Calculated properties

NaBaSF [No. 129], +1.2% uniaxial deformation along [001]
functional: DFT-PBEsol
average volume per atom: 22.0 Å³/atom

TeSe₂ [No. 12]
functional: HSE06+D3(BJ)
average volume per atom: 29.9 Å³/atom

ordered Sc₀.₂₅Al₀.₅Ga₀.₂₅N [No. 25]
functional: DFT-r2SCAN
average volume per atom: 11.6 Å³/atom

CuZnSn₂Sb₄ [No. 82], external pressure of 4.5 GPa
functional: PET-OMat-S (machine-learned potential)
average volume per atom: 28.9 Å³/atom

Sr2CoZnO2Se2 [P3m1]
functional: DFT-r2SCAN
remark: not the ground state
average volume per atom: 20.4 Å³/atom

Y₃Sc₂InN₆ [No. 10]
functional: B3LYP
average volume per atom: 13.6 Å³/atom

In₂SnI₄ [No. 12], external pressure of 2 GPa
functional: DFT (LDA)
average volume per atom: 33.2 Å³/atom

ordered Sn₀.₅Ge₀.₅S₂ [No. 65]
functional: DFT-HSE06
average volume per atom: 21.7 Å³/atom

LiTl [Pm-3m]
functional: DFT-PBEsol
average volume per atom: 20.0 Å³/atom
observed: volume 20.32 Å³/atom (diffraction)

GaIn₄As₄N [No. 44]
functional: DFT-PBEsol
average volume per atom: 24.0 Å³/atom

CoRh₂In [No. 225]
functional: DFT-PBEsol
average volume per atom: 14.4 Å³/atom

MgTiRhAl [No. 216]
functional: PET-OMAD-S+D3(BJ) (machine-learned potential)
average volume per atom: 14.5 Å³/atom

Fr₂LuAgBr₆ [No. 225], +1.5% uniaxial deformation along [110]
functional: PET-MAD-S 1.6 (machine-learned potential)
average volume per atom: 35.4 Å³/atom

AgSc2BiSe2 [I-4m2]
functional: PET-OMat-S (machine-learned potential)
average volume per atom: 31.2 Å³/atom

Mg₂Zn₄TeSSe₄ [No. 12]
functional: HISS
average volume per atom: 19.8 Å³/atom

3C-GeC
functional: DFT (LDA)
average volume per atom: 11.7 Å³/atom